How well do first-principles methods describe C12H24HgI2O6 (C2/m)?

Volume
- calculated, r²SCAN+rVV10: 10.09 Å³/atom
- measured: 10.70 Å³/atom (293 K, diffraction)